C12H8Cl2FeO4S8 (P-1): calculated and measured properties

Volume
- expt.: 14.22 Å³/atom (170 K, diffraction)
- calculated, r2SCAN+rVV10: 13.95 Å³/atom